B3LYP predicts that Li2In2SiSe6 (#9) has a lattice constant a of 13.018 Å, a lattice constant b of 7.629 Å, a lattice constant c of 12.974 Å and a cell angle β of 109.59 degrees. In experiments on it, a = 12.621, b = 7.379, c = 12.58 Å (single crystal, 296 K, single-crystal diffraction, on the paper's own axes).